Computed values

tetragonal PtNi₂Sc₂ [P4/mbm] was studied in DFT (r2SCAN), where its mean ε2 over 800–2500 nm (interband only, no Drude term) equals 38.
Within DFT (r2SCAN), tetragonal Pt₈Pd [I4/mmm] is found to have a formation enthalpy of -0.01 eV atom⁻¹.
Within DFT (r2SCAN), α-sodium iridate is found to have a calculated electronic band gap of 0.00 eV. Experiment gives it a band gap of 0.34 eV (monoclinic layered honeycomb, single crystal, 130 K, angle-integrated photoemission with in-situ potassium deposition).
tetragonal In₁₂MgCa₃ [P4/mmm] was studied in DFT (r2SCAN), where its indium 5s occupation number per atom equals 1.3, its In 5s-band center vs. E_F (occupied states) equals -5.04 eV, its indium 5p occupation number per atom equals 2.1 and its In 5p-band center vs. E_F (occupied states) equals -2.90 eV.
Sr4InSn3 [Pmm2] was studied in DFT (r2SCAN), where its real part of the dielectric constant at a wavelength of 633 nm equals 11 and its imaginary part of the dielectric function at 633 nm equals 14.
Within r2SCAN+SOC, RbZn(SO4)Cl [P21/c] is found to have an electronic band gap at the r2SCAN+SOC level of 5.44 eV.
Within DFT (r2SCAN), orthorhombic Pd₂ThLu [Amm2] is found to have an absorption cross section per unit volume of a small sphere in water from 400 to 700 nm of 20 μm²/μm³ and an absorption cross section per unit volume of a small sphere in water from 700 to 1350 nm of 6.8 μm²/μm³.
Within r2SCAN+rVV10, monoclinic InHg₂AgS₄ [Cm] is found to have a real part of the dielectric constant at a wavelength of 633 nm of 7.6 and an imaginary part of the dielectric function at 633 nm of 2.1.
V6IrPt [Pm-3] was studied in DFT (r2SCAN), where its Bader volume averaged over V sites equals 10.6 Å^3, its Bader volume averaged over Ir sites equals 22.8 Å^3 and its Bader volume averaged over Pt sites equals 22.3 Å^3.
Within DFT (r2SCAN), tetragonal Co₄Ti₅Zr [P4/mmm] is found to have an ε″ (interband, 0.5 eV) of 72, an ε″ (interband, 0.75 eV) of 44, an ε″ (interband, 1 eV) of 23, an ε″ (interband, 1.25 eV) of 22, an ε″ (interband, 1.5 eV) of 22 and an ε″ (interband, 2 eV) of 21.
Within DFT (r2SCAN), rhombohedral RuSr₃O₆ [R3̄] is found to have a single-crystal elastic constant C15 of 8.1 GPa.
Within DFT (r2SCAN), trigonal RuScLaO₆ [P312] is found to have a mean Ru spin moment together with the spin it induces in its surroundings of 1.98 Bohr magnetons.
Within DFT (r2SCAN), hexagonal CrTiAs [P6̄2m] is found to have an ε″ (interband, 3 eV) of 14 and an ε″ (interband, 5 eV) of 10.
Within DFT (r2SCAN), tetragonal Mo₂LaLiO₈ [I4̄] is found to have an energy separation between the two highest valence bands of 0.00 eV.
Within r2SCAN+U+rVV10, CoBrF [C2/m] is found to have a mean Bader charge on cobalt atoms of 1.34 e, a mean Bader charge on bromine atoms of -0.56 e and a mean Bader charge on fluorine atoms of -0.78 e.
Ag2FeF6 [C2/m] was studied in r2SCAN+U, where its relative change in magnetic moment per unit volumetric strain, (dM/M)/(dV/V) equals 0.06 and its bulk modulus of elasticity equals 81.1 GPa.